Compound, Space group, Case, Theory, Remark, Work function φ [eV], experiment
LaNi2Ge2, I4/mmm, "(100) surface, 8.3 Å film", DFT-r2SCAN, -, 3.96, -
NiCo2Fe(110) surface, P4/mmm, 3.5 Å film, DFT-PBEsol, -, 4.76, -
Al2Mg, -, "slab cut parallel to the (0001) plane, about 7 Å thick ({111} on the underlying cubic axes), with Tl for the outermost Al", DFT-PBEsol, -, 3.69, -
SnPb5Se6(010) surface, C2/m, 6.4 Å film, DFT-PBEsol, "doubtful: the k-mesh, or the interpolation on it, may be too coarse", 4.03, -
Al2CuTi(110) surface, P4/mmm, 6.0 Å film, DFT-PBEsol, -, 4.31, -
orthorhombic silver(II) fluoride, -, "ultrathin sheet, 2 layers", PBE+D3(BJ), -, 6.93, -
Mg2Sn2As3, R3m, "(11-20) surface, 4.0 Å film", DFT (LDA), -, 4.95, -
Al4CuPt(110) surface, Cmme, 6.6 Å film, DFT-PBE, -, 4.27, -
Rb2OsBr6, Fm-3m, "(111) surface, 17.9 Å film", DFT-r2SCAN, -, 5.09, -
α-tungsten disilicide(110) surface, -, 11.4 Å film, DFT-PBE, -, 4.30, WSi2 (I4/mmm): work function 4.7 eV (300 K)
face-centered cubic palladium(001) surface, -, 7.9 Å film, DFT-PBE, -, 5.08, "Pd (fcc, Fm-3m): work function 5.12 eV"
Ni3IrGe2Si2, I4mm, "(100) surface, 4.6 Å film", DFT-PBE, -, 4.85, -
SnSi5C2(010) surface, Cm, 5.4 Å film, DFT-PBE, -, 4.93, -
PbGe(110) surface, F-43m, 9.1 Å film, DFT-PBE, -, 4.31, -
tungsten ditelluride (WTe2), Pmn21, "ultrathin sheet, 1 layer", DFT (LDA), -, 4.61, "WTe2 (Pmn21): work function 4.9 eV ((001) face, laser ARPES)"
Be2CaGe2(100) surface, P4/nmm, 6.1 Å film, DFT (LDA), -, 4.22, -
antimony selenide (Sb2Se3), -, "arsenic incorporated on the selenium sublattice (site 2 of 3) in a sheet, 5.56% As", DFT-PBEsol, -, 5.05, -
AlCuAg2(010) surface, Cm, 8.9 Å film, DFT-r2SCAN, -, 4.02, -
AlCuAg(100) surface, I4mm, 4.7 Å film, DFT-r2SCAN, -, 4.25, -
Fe2PCl, P4mm, "ultrathin sheet, 2 layers", rev-vdW-DF2, doubtful, 3.77, -
W3GeSi5(010) surface, Fmm2, 6.9 Å film, r2SCAN+rVV10, -, 4.41, -
Ba2GeSi(010) surface, Amm2, 7.5 Å film, DFT-PBEsol, -, 3.11, -
cubic tantalum carbide(001) surface, -, 13.4 Å film, DFT-PBE, -, 3.62, "work function 4.3 eV ((001) face, experiment quoted from Aizawa)"
CuBe3(001) surface, C2/m, 19.3 Å film, DFT-PBEsol, -, 4.50, -